We ran PET-MAD-S 1.6+D3(BJ) (machine-learned potential) on zinc selenide (ZnSe) (space group P4/nmm) (ε_biax = +3% in the (001) plane, all other strains zero) (remark: without LO-TO splitting) and found that its highest Γ-point phonon frequency is 236 cm^-1. Experimentally, unstrained ZnSe (zincblende, F-43m) has a highest zone-centre phonon of 207 cm⁻¹ (Raman scattering). We ran PBE+D3(BJ) on CdTeMoO6 (space group P-421m) (+1% (001) biaxial strain) (remark: without LO-TO splitting) and found that its highest Γ-point phonon frequency is 939 cm^-1. When titanium disilicide (TiSi2) (space group Immm) is calculated with SevenNet-l3i5 (machine-learned potential) (remark: without LO-TO splitting), the highest Γ-point phonon frequency is 340 cm^-1. We ran PBEsol on wurtzite indium phosphide (space group P63mc) (P = 0.5 GPa) (remark: without LO-TO splitting) and found that its highest Γ-point phonon frequency is 332 cm^-1. As measured, InP (zinc blende (B3), F-43m) at ambient pressure has a highest zone-centre phonon of 306.9 cm⁻¹ (confocal micro-Raman). When niobium digermanide (NbGe2) (space group I4/mmm) (P = 3 GPa) is calculated with PET-OMAD-S (machine-learned potential) (remark: without LO-TO splitting), the highest Γ-point phonon frequency is 211 cm^-1. We ran PBEsol on hexagonal barium chloride (ε_[11-20] = -0.5%, uniaxial) (remark: without LO-TO splitting) and found that its highest Γ-point phonon frequency is 221 cm^-1. We ran LDA on GaAlAsSb (space group R3m) (remark: without LO-TO splitting) and found that its highest Γ-point phonon frequency is 330 cm^-1. We ran PET-MAD-S 1.6 (machine-learned potential) on InGaP2 (indium gallium phosphide) (space group P3m1) (ε_biax = +2.4% in the (0001) plane, all other strains zero) (remark: without LO-TO splitting) and found that its highest Γ-point phonon frequency is 336 cm^-1. When unstrained InGaP2 (alloy, F-43m) is measured, the highest zone-centre phonon is 372 cm⁻¹ (infrared transmission). When Pt2IrNiSi4 (platinum iridium nickel silicide) (space group Pm) is calculated with MACE-MPA-0 (machine-learned potential) (remark: without LO-TO splitting), the highest Γ-point phonon frequency is 410 cm^-1. We ran PBEsol on beta-cristobalite silica (space group Fd-3m) (ε_[111] = +1.2%, uniaxial) (remark: without LO-TO splitting) and found that its highest Γ-point phonon frequency is 1182 cm^-1. Experiment gives unstrained SiO2 (P42/mnm) a highest zone-centre phonon of 966.2 cm⁻¹ (Raman). When Ba2Mn2Sb3Bi (space group I4mm) is calculated with PET-OMat-S (machine-learned potential) (remark: without LO-TO splitting), the highest Γ-point phonon frequency is 187 cm^-1. When rock-salt niobium monocarbide (+1.6% (001) biaxial strain) is calculated with PBE (remark: without LO-TO splitting), the highest Γ-point phonon frequency is 533 cm^-1. In the lab, unstrained NbC (Fm-3m) shows a zone-centre TO phonon of 17 THz (zone-centre optical mode, TO and LO not distinguished). We ran rev-vdW-DF2 on MgPbO2 (magnesium lead oxide) (space group P4/nmm) (remark: without LO-TO splitting) and found that its highest Γ-point phonon frequency is 637 cm^-1. When SrAl2SnO6 (strontium aluminum tin oxide) (space group R32) is calculated with SevenNet-l3i5 (machine-learned potential) (remark: without LO-TO splitting), the highest Γ-point phonon frequency is 780 cm^-1. When In2AsSb (space group P3m1) is calculated with WC (remark: without LO-TO splitting), the highest Γ-point phonon frequency is 207 cm^-1. When the V-Fe-Ni compound VFeNi6 (space group Cmmm) is calculated with SevenNet-0 (machine-learned potential) (remark: without LO-TO splitting), the highest Γ-point phonon frequency is 282 cm^-1. We ran LDA on BaSrF4 (barium strontium fluoride) (space group P4/mmm) (remark: without LO-TO splitting) and found that its highest Γ-point phonon frequency is 358 cm^-1. When MgZnSe2 (magnesium zinc selenide) (space group P3m1) is calculated with LDA (remark: without LO-TO splitting), the highest Γ-point phonon frequency is 301 cm^-1. We ran PBE on ZrRuN2 (zirconium ruthenium nitride) (space group R-3m) (-1% (0001) biaxial strain) (remark: without LO-TO splitting) and found that its highest Γ-point phonon frequency is 585 cm^-1. We ran vdW-DF on alpha-diplatinum silicide (ε_biax = +3.6% in the (110) plane, all other strains zero) (remark: doubtful: the differences between the cells may be largely numerical noise or rounding; without LO-TO splitting) and found that its highest Γ-point phonon frequency is 242 cm^-1. We ran LDA on HfO2 (space group P42/nmc) (at 4 GPa) (remark: without LO-TO splitting) and found that its highest Γ-point phonon frequency is 688 cm^-1. As measured, HfO2 (P21/c) at ambient pressure has a highest zone-centre phonon of 773 cm⁻¹ (Raman scattering). When K2HgTiTe4 (potassium mercury titanium telluride) (space group I-42m) (ε_biax = -4.5% in the (001) plane, all other strains zero) is calculated with MACE-MPA-0+D3(BJ) (machine-learned potential) (remark: without LO-TO splitting), the highest Γ-point phonon frequency is 254 cm^-1. We ran PBEsol on spinel zinc chromite (remark: not the ground state; without LO-TO splitting) and found that its highest Γ-point phonon frequency is 660 cm^-1. Measurements on ZnCr2O4 (Fd-3m) find a highest zone-centre phonon of 688 cm⁻¹ (cubic spinel, single crystal, 300 K, Raman scattering). We ran PBEsol on CsCl-type ThBi (in the ThSb lattice) (remark: without LO-TO splitting) and found that its highest Γ-point phonon frequency is 119 cm^-1.